{"formula": "monoclinic Ba1 O6 Sr2 Zn3", "sg": "No. 5", "xc": "DFT (PBEsol)", "remark": "doubtful: it includes the strain energy of another functional's geometry", "ΔHf [eV/atom]": -2.09}
{"formula": "trigonal Al2 As3 In1", "sg": "No. 156", "xc": "RPBE", "volume per atom [Å^3/atom]": 26.1}
{"formula": "trigonal tin nitride (Sn₃N₄)", "sg": "No. 159", "xc": "PBE+D3", "theoretical VBM–CBM gap [eV]": 0.47, "observed": "Sn3N4 (γ, spinel, Fd-3m): band gap = 1.55 eV"}
{"formula": "Cu4O3", "sg": "I41/amd", "case": "-1.5% biaxial strain in the (001) plane", "xc": "WC", "DOS within ~0.4 eV of EF [states/eV per atom]": 0.504, "maximum local spin moment [μB]": 0.002, "observed": "unstrained Cu4O3 (I41/amd): ordered moment = 0.46 μB (single crystal, for Cu, single-crystal neutron diffraction)"}